Computed values

Formula; Symmetry; experiment; Functional; Result
BaCsPS4; Pnma; -; hybrid DFT (HSE06); "calculated minimum direct band gap 3.51 eV; calculated fundamental gap including spin–orbit effects 3.48 eV"
trigonal HfMo2O8; P-3m1; -; hybrid DFT (HSE06); "calculated minimum direct band gap 4.97 eV; density ρ 4.27 g/cm3; energy relative to competing phases -50 meV per atom"
Au2BGaS4; I-4; -; hybrid DFT (HSE06); "calculated minimum direct band gap 1.73 eV; calculated fundamental gap including spin–orbit effects 1.49 eV; density ρ 6.76 g/cm3; energy relative to competing phases 153 meV per atom"
CdHgSSe; R3m; -; hybrid DFT (HSE06); calculated minimum direct band gap 0.69 eV
SnGeO4; Cmmm; -; hybrid DFT (HSE06); calculated minimum direct band gap 2.93 eV
ZnSiAsP; Cc; -; DFT (r2SCAN); calculated minimum direct band gap 1.43 eV
Ca2S4Sn; Pnma; Ca2S4Sn (orthorhombic): band gap 2.32 eV; hybrid DFT (HSE06); "calculated minimum direct band gap 3.44 eV; calculated fundamental gap including spin–orbit effects 3.42 eV"
zincospiroffite (O8Te3Zn2); -; -; hybrid DFT (HSE06); calculated minimum direct band gap 4.74 eV
AsGe38I8Sb7; R3; -; HSEsol; "calculated minimum direct band gap 1.81 eV; calculated fundamental gap including spin–orbit effects 1.66 eV; density ρ 6.21 g/cm3; energy relative to competing phases 1 meV per atom"
HfLiNO; P4/mmm; -; hybrid DFT (HSE06); "calculated minimum direct band gap 0.73 eV; calculated fundamental gap including spin–orbit effects 0.61 eV"
Hf2MoO6; P-1; -; r2SCAN+U; "calculated minimum direct band gap 1.57 eV; calculated fundamental gap including spin–orbit effects 1.54 eV"
K2Se3Sn; P21/c; -; hybrid DFT (HSE06); "calculated minimum direct band gap 2.54 eV; calculated fundamental gap including spin–orbit effects 2.48 eV"
Ga2PSb; I-42d; -; hybrid DFT (HSE06); calculated minimum direct band gap 1.71 eV
CaGe2O7Zr; C2/c; -; hybrid DFT (HSE06); calculated minimum direct band gap 6.04 eV
CdP4 (cadmium tetraphosphide); P21/c; band gap 0.91 eV; hybrid DFT (HSE06); calculated minimum direct band gap 1.13 eV
N3SrW; P1; -; hybrid DFT (HSE06); "calculated minimum direct band gap 2.22 eV; calculated fundamental gap including spin–orbit effects 1.92 eV"
AsGa3SeTe2; Cm; -; hybrid DFT (HSE06); "calculated minimum direct band gap 1.38 eV; calculated fundamental gap including spin–orbit effects 1.27 eV"
CuInMg2Se4; I-42m; -; hybrid DFT (HSE06); "calculated minimum direct band gap 1.87 eV; calculated fundamental gap including spin–orbit effects 1.79 eV"
MgO2V; R-3m; -; r2SCAN+U; calculated minimum direct band gap 2.68 eV
Na2O6TiU; R3; -; HSEsol; "calculated minimum direct band gap 4.23 eV; density ρ 5.42 g/cm3; energy relative to competing phases 45 meV per atom"
CaPbTe2; R-3m; -; hybrid DFT (HSE06); calculated minimum direct band gap 2.03 eV
Tl2O3; Ia-3; band gap 1.4 eV (degenerate n-type); hybrid DFT (HSE06); calculated minimum direct band gap 0.26 eV
Ag2In2TeSe3; C2; -; hybrid DFT (HSE06); "calculated minimum direct band gap 0.92 eV; calculated fundamental gap including spin–orbit effects 0.81 eV"
Cu2GeTeSe2; Imm2; -; hybrid DFT (HSE06); calculated minimum direct band gap 0.62 eV